compound, space group, case, method, remark, result, experiment
GaInN3Sc, P3m1, -, PET-MAD-S 1.6+D3(BJ) (machine-learned potential), without LO-TO splitting, highest phonon wavenumber at q = 0 (without LO–TO splitting) 660 cm^-1, -
N2Sr2Zn, I4/mmm, -, DFT (LDA), -, calculated lowest direct bandgap 0.763 eV, -
BrKO3, R3m, -, DFT-r2SCAN, -, average volume per atom 16.8 Å^3/atom, volume = 16.95 Å³/atom (diffraction)
HfZn3, Fm-3m, -, DFT-r2SCAN, -, density of electronic states g(E) within roughly 0.2 eV on either side of the Fermi level 0.260 states/eV per atom; mean carrier speed at the Fermi energy 6.178 10⁵ m/s; Voigt–Reuss–Hill shear modulus 33.06 GPa; Hill-averaged Young's modulus 90.24 GPa; ħω_p (directional average) 4.649 eV; orientation-averaged ρλ product 16.85 10⁻¹⁶ Ω m², -
AgCu2Pt, I-4m2, -, AM05, -, density of electronic states g(E) within roughly 0.2 eV on either side of the Fermi level 0.353 states/eV per atom; mean carrier speed at the Fermi energy 7.443 10⁵ m/s, -
PtRb2Si2, P-3m1, -, DFT-PBEsol, -, Voigt–Reuss–Hill shear modulus 8.73 GPa; Hill-averaged Young's modulus 23.25 GPa; second-order elastic constant C11 18.55 GPa; second-order elastic constant C12 12.29 GPa; second-order elastic constant C13 2.14 GPa; second-order elastic constant C33 213.3 GPa, -
zinc telluride, -, at 1 GPa, DFT-PBEsol, -, unit cell dimension a 6.029 Å; theoretical density 5.848 g/cm³; mean distance to the closest neighbouring atom 2.611 Å; minimum first-shell coordination distance d_min of Te 2.611 Å; maximum first-shell bond length around tellurium 2.611 Å; change in cell volume -1.736 %, "ZnTe (cubic, F-43m) at ambient pressure: a = 6.103 Å; ZnTe (zincblende, F-43m) at ambient pressure: density = 5.72 g/cm³ (300 K)"
N4Nb2TaTi, P4mm, on the lattice of HfTaNb2N4, DFT-r2SCAN, -, density of electronic states g(E) within roughly 0.2 eV on either side of the Fermi level 0.458 states/eV per atom, -
B2InN2P, P3m1, -, LAK, -, enthalpy of formation -0.13 eV atom⁻¹, -
chalcopyrite copper gallium ditelluride, -, -, PBE0, -, calculated lowest direct bandgap 1.735 eV, band gap = 1.23 eV (chalcopyrite)
AgGa, P-6m2, -, DFT-PBEsol, -, "lowest zone-centre optic mode frequency (negative when imaginary) 84.14 cm^-1; ρab (phonon-limited, 300 K) 9.924 micro-ohm cm; c-axis electron-phonon resistivity at 300 K 9.170 micro-ohm cm; e-ph coupling constant 0.514; electronic mean free path at T = 300 K 11.51 nm", -
hexagonal trilithium phosphide, -, -, DFT-PBEsol, -, orientationally averaged effective hole mass (harmonic average) 0.638 m₀, -
L12 TiZn3, Pm-3m, -, DFT-PBEsol, -, density of electronic states g(E) within roughly 0.2 eV on either side of the Fermi level 0.767 states/eV per atom; mean carrier speed at the Fermi energy 3.663 10⁵ m/s; ħω_p (directional average) 4.883 eV; orientation-averaged ρλ product 9.002 10⁻¹⁶ Ω m², -
HfSiW, P3m1, -, DFT (LDA), -, "density of electronic states g(E) within roughly 0.2 eV on either side of the Fermi level 0.477 states/eV per atom; mean carrier speed at the Fermi energy 3.635 10⁵ m/s; ħω_p (directional average) 3.600 eV; ab-plane unscreened plasma frequency 3.853 eV; bare c-axis plasma frequency ωp,c 3.032 eV; orientation-averaged ρλ product 18.04 10⁻¹⁶ Ω m²", -
AlBN2, P3m1, -, DFT-PBEsol, -, average volume per atom 8.2 Å^3/atom, -
Al2As2InP, P3m1, on the lattice of GaAl2PAs2, SCAN, -, orientationally averaged effective hole mass (harmonic average) 0.256 m₀, -